DFT results

When SrHgCl (space group P4/nmm) is calculated with r2SCAN+rVV10, from the optical spectrum, the free-carrier plasma frequency ωp is 3.97 eV.
When PdTeSe (space group P3m1) is calculated with r2SCAN+rVV10, from the optical spectrum, the free-carrier plasma frequency ωp is 5.04 eV.
When β-tin-type InSb (space group I-4m2) is calculated with r2SCAN+rVV10, from the optical spectrum, the free-carrier plasma frequency ωp is 8.12 eV.
When Ca3PtN (space group Cmcm) is calculated with r2SCAN+rVV10, from the optical spectrum, the free-carrier plasma frequency ωp is 3.46 eV.
We ran r2SCAN, from the optical spectrum on Pt8Si (space group Cmmm) and found that its free-carrier plasma frequency ωp is 5.61 eV.
When BaPt2Ge2 (space group P4/nmm) is calculated with r2SCAN+rVV10, from the optical spectrum, the free-carrier plasma frequency ωp is 4.51 eV.
In experiments on Ca2N (R-3m), the plasma energy is 2.78 eV (Drude-Lorentz fit to reflectivity). When Ca2N (space group R-3m) (wavelength: 633, thickness: 200) is calculated with PBEsol, from the optical spectrum, the free-carrier plasma frequency ωp is 2.69 eV.
When Cu2BeZn (space group P4/mmm) (wavelength: 800, thickness: 10) is calculated with PBE, from the optical spectrum, the free-carrier plasma frequency ωp is 8.43 eV.
When K2Ag3BH4 (space group R3) is calculated with r2SCAN+rVV10, from the optical spectrum, the free-carrier plasma frequency ωp is 4.78 eV.
When IrO2Cl (space group Cmcm) is calculated with r2SCAN, from the optical spectrum, the free-carrier plasma frequency ωp is 4.21 eV.
When CaPdCuGe2 (space group I-4m2) (wavelength: 633, thickness: 10) is calculated with PBEsol, from the optical spectrum, the free-carrier plasma frequency ωp is 5.70 eV.
When Hg3I (space group Fdd2) is calculated with r2SCAN+rVV10, from the optical spectrum, the free-carrier plasma frequency ωp is 3.47 eV.
We ran r2SCAN+rVV10, from the optical spectrum on Ca2AuN (space group Cmcm) and found that its free-carrier plasma frequency ωp is 1.89 eV.
We ran r2SCAN, from the optical spectrum on TlBa2PbO6 (space group R-3) and found that its free-carrier plasma frequency ωp is 2.63 eV.
When zeta-Nb4C3 is calculated with r2SCAN, from the optical spectrum, the free-carrier plasma frequency ωp is 3.56 eV.
We ran PBEsol, from the optical spectrum on B2 PdAl (space group Pm-3m) (wavelength: 633, thickness: 10) and found that its free-carrier plasma frequency ωp is 8.12 eV.